[DFT (r2SCAN)] Be (No. 229): volume = 8 Å³/atom; vs measured: Be (P63/mmc): volume 8.11 Å³/atom (diffraction)
[rVV10] 2H-WSe2: calculated minimum direct energy gap = 1.406 eV; vs measured: smallest direct gap 1.69 eV (0 K, reflectance of the A exciton)
[PET-OMAD-S (machine-learned potential)] HfCo2 (No. 227), under an applied pressure of 12 GPa (remark: without LO-TO splitting): top zone-centre optical mode = 371 1/cm
[DFT-PBEsol] Y2MnFeO6 (No. 187) (remark: not the ground state): volume = 12 Å³/atom
[LAK] YScInN3 (No. 65) (remark: doubtful: it includes the strain energy of another functional's geometry): heat of formation = -1.2 eV atom⁻¹
[DFT (r2SCAN)] Au4C2Ge (No. 160), under an applied pressure of 3 GPa: calculated VBM–CBM gap = 0.0 eV
[DFT-PBE] Ga4C (Pm-3m): lowest zone-centre optic mode frequency (negative when imaginary) = -150.9 1/cm
[DFT-PBE] ScGaO3 (No. 221): volume = 11 Å³/atom
[MACE-MPA-0 (machine-learned potential)] Zr4Ni4GeSi3 (No. 6) (remark: without LO-TO splitting): top zone-centre optical mode = 363 1/cm
[PBEsol+D3(BJ)] NaZnHBr2 (No. 47): heat of formation = -1.0 eV atom⁻¹
[DFT (r2SCAN)] GeSnSSe3, sheet (remark: doubtful): ionization energy = 6.0 eV
[MACE-MPA-0 (machine-learned potential)] Cs3PtO2 (No. 136) (remark: without LO-TO splitting): top zone-centre optical mode = 516 1/cm